[VASP (PBEsol)] GaAs, doped with 10^19 cm⁻³ Si, grown at 875 °C with anion share 0.5: log10 of the hole concentration in cm⁻³ = 18.23, log₁₀(compensating charge density/cm⁻³) = 18.62, solid solubility as log10(atoms/cm³) = 20.03, dopant supersaturation = -0.235 eV
[r²SCAN+rVV10, against HSE06's band edges] K2Mg2Te3 (space group I-4m2), Sb-for-Te substitution (Sb_Te): donor ionization energy = 2.56 eV, dopant acceptor level above the valence band maximum = 0.93 eV, deepest defect energy level (above the VBM or below the CBM, whichever is closer) = 0.93 eV
[r2SCAN] CsCaZrF7 (space group Cmcm): cell volume per atom = 16.9 Å3/atom
[DD-r²SCANH with spin-orbit coupling] SrPbTi2O6 (space group R3): computed E_gap = 3.89 eV [measured: Pb0.5Sr0.5TiO3 (alloy): optical gap = 3.55 eV (film)]
[r2SCAN] Zr3Ni2 (space group Cmmm): E_form = -0.28 eV/atom
[HSE06] KTlF4 (space group P4/mmm): computed min. direct gap = 4.09 eV
[VASP (PBEsol with hybrid band edges)] InAs with 47% GaAs, doped with 10^19.3 cm⁻³ Zn, grown at 500 °C with anion share 1 (remark: in holes, at the solubility limit): log10 of the doping limit per cubic centimeter = 19.02
[r²SCAN+rVV10] Na3TcO5 (space group P4/nmm): E_form = -1.74 eV/atom
[r2SCAN] CsGaH2 (space group Pnma): magnetization M = 0.00 μB per atom
[PBEsol] 6-µm-thick 2H-GaN drift layer doped to 1 × 10¹⁶ cm⁻³: energy relative to the phase-separated binaries = 0.0 meV per atom
[r2SCAN] Pb2LaF7 (space group P1): cell volume per atom = 15.6 Å3/atom
[r2SCAN] RhAuZn2 (space group I4/mmm): cell volume per atom = 14.3 Å3/atom
[r2SCAN] Ti2Pd2In (space group P4/mbm): cell volume per atom = 16.9 Å3/atom
[HSE06 defect energies with mass action] Nb-doped (10^19.2 cm⁻³) WSe2 alloyed with 30% WS2 and grown at 650 °C with an anion share of 0.7: log10 of the hole concentration in cm⁻³ = 18.26, dopant supersaturation = -0.599 eV
[r²SCAN (on a learned potential's structures, which DFT didn't relax again where its forces were small, with any size correction from that potential's own relaxations)] BaAc2ZnO5 (space group I4/mcm), ion: Cu, by: interstitial, directions: 1: migration energy of interstitial copper = 1.28 eV
[our DFT code (PBEsol)] MoS2: monolayer MoS2 with 1 H added and 3 Mo removed, structure ede6c4: energy relative to the initial configuration = -2.46 eV
[r²SCAN+rVV10, against HSE06's band edges] YAcS3 (space group Pnma), P-for-S substitution (P_S): donor ionization energy = 2.01 eV, E_A − E_V = 1.47 eV, deepest defect energy level (above the VBM or below the CBM, whichever is closer) = 1.47 eV
[r2SCAN] potassium nitrite (KNO2) (space group Imm2): cell volume per atom = 18.4 Å3/atom [measured: KNO2 (Cm): volume = 18.41 Å³/atom (diffraction)]
[our DFT code (r²SCAN)] GaAs, doped with 10^16.8 cm⁻³ Zn, grown at 620 °C with anion share 0.5: log10 of the hole concentration in cm⁻³ = 16.79, solid solubility as log10(atoms/cm³) = 20.37, dopant supersaturation = -1.22 eV
[r2SCAN] ordered Cd0.25Zn0.75Se (space group P-43m): shear modulus μ = 25 GPa, Young's modulus = 65 GPa
[r2SCAN] Lu2Ir2B8H (space group Pm), no spin: theoretical density = 11.17 g/cm3, cohesion energy = 6.23 eV/atom, DOS at E_F = 0.145 per eV per atom
[r²SCAN+rVV10] beta-tungsten carbide: E_form = 0.29 eV/atom [measured: WC (hexagonal, P-6m2): formation enthalpy = -38.1 kJ/mol (298 K, error above 10%)]
[r²SCAN+rVV10] alpha-hafnium nitride bromide: E_form = -1.93 eV/atom
[r2SCAN] LiIrSe2 (space group P3m1): E_form = -0.68 eV/atom
[r²SCAN+rVV10] Rh3TlB2 (0001) surface (space group R3m): surface energy = 0.81 J/m^2
[r²SCAN (on a learned potential's structures, which DFT didn't relax again where its forces were small, with any size correction from that potential's own relaxations)] Zn2B3O6 (space group I-43m), ion: Cu, by: interstitial, directions: 1: migration energy of interstitial copper = 2.30 eV
[VASP (PBE, rigid bands)] Br|Ge1Si1|H at −1% strain with 23.5×10¹² electrons per cm²: Stark shift of the band gap = 74 meV, gate voltage = 1.60 V, gate-stack CET = 1.38 nm
[VASP (PBEsol)] GaAs, doped with 10^20.1 cm⁻³ Zn, grown at 700 °C with anion share 0.9 and 10^−1 bar of hydrogen, annealed at 400 °C (remark: in holes, at the solubility limit): log10 of the doping limit per cubic centimeter = 20.64
[B3LYP] Cs4GeO4 (space group C2/c): computed E_gap = 4.17 eV
[r²SCAN+rVV10, against HSE06's band edges] SrPbSe2 (space group R-3m), interstitial H (H_i): donor ionization energy = 0.98 eV, E_A − E_V = 1.12 eV, deepest defect energy level (above the VBM or below the CBM, whichever is closer) = 0.98 eV
[r2SCAN] Pt5Si2 (107) surface (space group I4/mmm): surface energy = 1.58 J/m^2
[PBE] ScNb9 (space group P4/mmm): magnetization M = 0.00 μB per atom